DFT results

DFT-PBEsol predicts that Sc₃PbC (Pm3̄m) (remark: without LO-TO splitting) has a highest zone-center phonon of 503 cm-1.
DFT-PBEsol predicts that TiSi2C3 (P3m1) (-0.75% biaxial strain in the (0001) plane) (remark: without LO-TO splitting) has a highest zone-center phonon of 823 cm-1.
PET-OMAD-S (machine-learned potential) predicts that Sc3In (Pm-3m) (remark: without LO-TO splitting) has a highest zone-center phonon of 224 cm-1.
PET-OMat-S (machine-learned potential) gives VZrTi2N4 (P4/mmm) (remark: without LO-TO splitting) a highest zone-center phonon of 633 cm-1.
DFT-PBEsol gives B2 MgTl (remark: without LO-TO splitting) a highest zone-center phonon of 151 cm-1.
PET-OMAD-S (machine-learned potential) gives rock-salt ZrN (P = 10 GPa) (remark: without LO-TO splitting) a highest zone-center phonon of 537 cm-1.
DFT-PBEsol gives hexagonal close-packed Lu (remark: without LO-TO splitting) a highest zone-center phonon of 126 cm-1.
DFT-PBEsol predicts that Li₂ZnGe (F4̄3m) (remark: without LO-TO splitting) has a highest zone-center phonon of 376 cm-1.
DFT-PBEsol predicts that ferroelectric LiNbO₃ (P = 8 GPa) (remark: without LO-TO splitting) has a highest zone-center phonon of 900 cm-1. Experiment gives LiNbO3 (R-3) at ambient pressure a highest zone-centre phonon of 738 cm⁻¹ (powder, Raman scattering).
DFT-PBEsol predicts that CsCl-type ScAu (remark: without LO-TO splitting) has a highest zone-center phonon of 150 cm-1.
PET-OMAD-S (machine-learned potential) gives diamond cubic Sn (P = 2 GPa) (remark: without LO-TO splitting) a highest zone-center phonon of 194 cm-1. Experiment gives Sn (diamond cubic (alpha-Sn), Fd-3m) a highest zone-centre phonon of 198 cm⁻¹ (film, 300 K, Raman spectroscopy).
DFT-PBEsol gives HfNbCN (P3m1) (remark: without LO-TO splitting) a highest zone-center phonon of 723 cm-1.
DFT-r2SCAN gives hcp Cd (P63/mmc) (at 2 GPa) (remark: without LO-TO splitting) a highest zone-center phonon of 111 cm-1.
DFT-PBE predicts that YP (Fm-3m) (remark: without LO-TO splitting) has a highest zone-center phonon of 241 cm-1.
DFT-PBEsol predicts that rock-salt HfC (strained +4.5% in shear between [001] and [110]) (remark: without LO-TO splitting) has a highest zone-center phonon of 466 cm-1.
rev-vdW-DF2 gives B₂PSb (R3m) (+1% (0001) biaxial strain) (remark: without LO-TO splitting) a highest zone-center phonon of 739 cm-1.